formula	symmetry	case	method	remark	result	lab value
GeSi₄C	No. 8	-	r2SCAN meta-GGA	-	density of states within about 0.4 eV of the Fermi energy 0.099 states/eV per atom	-
IrPtCu₂Al₄ intermetallic	No. 156	-	DFT (PBEsol)	-	K_0 161 GPa	-
niobium selenide Nb₂Se₅	No. 15	-	MACE-MPA-0 (machine-learned potential)	-	lowest zone-centre optic mode frequency (negative when imaginary) 37.73 cm⁻¹	-
barium aluminum tantalum oxide Ba₂AlTaO₆	No. 225	-	DFT-LDA	-	ε_s 21.8	-
Cu2ZnBr4	P-42m	-	DFT (PBEsol)	doubtful	ε_s 7.1	-
Li₆PO₅I	No. 216	-	DFT (PBEsol)	-	K_0 61 GPa	-
BeAt₂	No. 15	-	DD-RSH-CAM	-	calculated band-gap energy 4.95 eV	-
Mg2CdO3	I4/mmm	-	HSE06 hybrid DFT	-	calculated smallest direct gap 4.078 eV	-
rubidium copper fluoride Rb₂CuF₅	No. 123	-	r2SCAN meta-GGA	not the ground state	cell volume per atom 18.3 Å3/atom	-
YMnFeAl₂C	No. 47	-	PET-OMat-S (machine-learned potential)	-	highest Γ-point phonon frequency of the simulation cell 679.0 cm⁻¹	-
CaCu₂SiO₄	No. 121	-	DFT (PBEsol)	-	calculated band-gap energy 0.28 eV	-
TiAgZnAl	F-43m	-	SevenNet-l3i5 (machine-learned potential)	-	cell volume per atom 16.2 Å3/atom	-
In₂Al₄P₃Sb₃	No. 156	biaxially strained by -3% in the (112̄0) plane	r2SCAN meta-GGA	-	cell volume per atom 25.5 Å3/atom	-
VNb₃CN₃	No. 156	-	r2SCAN meta-GGA	-	bulk resistivity at room temperature 31.8 μΩ·cm	-
K2RbBiF6	R3	-	HSE06 hybrid DFT	-	calculated band-gap energy 6.25 eV	-
ZnRhF6	R-3	+2.4% biaxial strain in the (0001) plane	HSE06 hybrid DFT	-	largest atomic spin magnetic moment 0.797 μB	-
lanthanum copper silicide La₂CuSi	No. 47	cell parameters taken from La₂AgSi	WC	-	density of states within about 0.2 eV of the Fermi energy 0.825 states/eV per atom; mean Fermi velocity ⟨v_F⟩ 3.136 10⁵ m/s	-
LaAl2GaN4	Pmm2	-	DFT (PBEsol)	-	lowest zone-centre optic mode frequency (negative when imaginary) 107.3 cm⁻¹; mean electronic dielectric constant ε_∞ 6.929; zero-frequency electronic refractive index (directional average) 2.632	-
TaRu3AlZn	I4/mmm	-	MS0	-	heat of formation -0.47 eV per atom	-
V5Ru	Cmmm	-0.75% biaxial strain in the (100) plane	DFT (PBEsol)	-	calculated band-gap energy 0.00 eV	-
ordered Hf₀.₂₅Ti₀.₇₅C	No. 221	-	PET-OMat-S (machine-learned potential)	-	K_0 244 GPa	-
gold silver chloride AuAgCl₆	No. 148	biaxially strained by -1.5% in the (0001) plane	N12	-	cell volume per atom 24.7 Å3/atom	-
barium indium oxide Ba₃In₂O₆	No. 139	-1% [110] uniaxial strain	MACE-MPA-0 (machine-learned potential)	-	cell volume per atom 18.0 Å3/atom	unstrained Ba3In2O6 (I4/mmm): volume 17.29 Å³/atom (diffraction)
magnesium beryllium telluride MgBe₂Te₃	No. 9	-	RS-DDH	-	calculated smallest direct gap 3.245 eV	-